Simulation summary

1. Sr2CoGe2O7 in C2/c: r2SCAN+U net spin moment 0.00 μB/atom [measured: Sr2CoGe2O7 (P-421m): saturation moment per atom 0.275 μB (in a saturating field, along c, 1.4 K, pulsed-field magnetization)]
2. Sr<sub>2</sub>TeF<sub>2</sub> in I4/mmm: r2SCAN+rVV10 E<sub>form</sub> -3.38 eV atom⁻¹
3. ordered Sc<sub>0.25</sub>Al<sub>0.75</sub>N(1 0 0) slab in Amm2: r2SCAN surface energy 1.92 J m-2
4. Ca<sub>2</sub>GeSiN<sub>4</sub>(1 1 0) slab in I-42m: r2SCAN (remark: may be polar) surface energy 1.25 J m-2
5. CeNi(BO<sub>3</sub>)<sub>2</sub> in R-3: r2SCAN+U largest site-resolved magnetic moment 1.72 μ_B, magnetic polarization J 0.00 T, FM stabilisation energy against the most favourable competing order -1 meV per magnetic atom
6. SrCu<sub>2</sub>Se<sub>2</sub> in P-3m1: r2SCAN computed energy band gap 0.95 eV
7. Ir<sub>4</sub>CuGa<sub>3</sub>(0 0 1) slab in I4/mmm: r2SCAN surface energy 1.95 J m-2
8. ZnMoO4 in P2/c: r2SCAN+U bulk elastic modulus 150 GPa
9. La<sub>3</sub>Ge<sub>2</sub>Si<sub>2</sub>(1 1 -2) slab in C2/m: r2SCAN workfunction 3.60 eV
10. D019 Mn<sub>3</sub>Ga in P6<sub>3</sub>/mmc: r2SCAN stabilisation energy of non-collinear magnetic order with respect to the lowest-energy collinear order 76.8 meV per magnetic atom, energy gain of noncollinear order at fixed geometry 88.5 meV per magnetic atom, noncoplanar energy gain ΔE vs. the lowest collinear or coplanar spin arrangement 0.0 meV per magnetic atom, energy gain ΔE of the lowest spin order identified, collinear or noncollinear, vs. the candidate's own order 76.8 meV per magnetic atom, angle between the nearest non-collinear spins 120 deg, net magnetization per magnetic atom after relaxation of the spin directions 0.00 μ_B
11. Na2MgCl4 in Pbam: the RPA on the volume (on PBEsol's orbitals) volume in the random-phase approximation 21.87 A^3/atom
12. NbMo<sub>5</sub>(1 1 0) slab in Cmmm: r2SCAN surface energy 3.17 J m-2
13. FeCoPd<sub>6</sub> in P4/mmm: r2SCAN largest site-resolved magnetic moment 3.56 μ_B, magnetic polarization J 0.77 T, absolute spin polarisation at the Fermi level 57 %, FM stabilisation energy against the most favourable competing order 5 meV per magnetic atom
14. ScMn<sub>6</sub>Sn<sub>6</sub> in P6/mmm: r2SCAN bulk elastic modulus 65 GPa
15. wurtzite-derived Mg<sub>2</sub>SbN<sub>3</sub>(0 1 0) slab: r2SCAN surface energy 1.53 J m-2
16. cubic spinel Zn<sub>2</sub>GeO<sub>4</sub>: r2SCAN bulk elastic modulus 195 GPa [measured: Zn2GeO4 (R-3): bulk modulus 117.8 GPa (powder, 295 K, synchrotron X-ray diffraction in a diamond anvil cell)]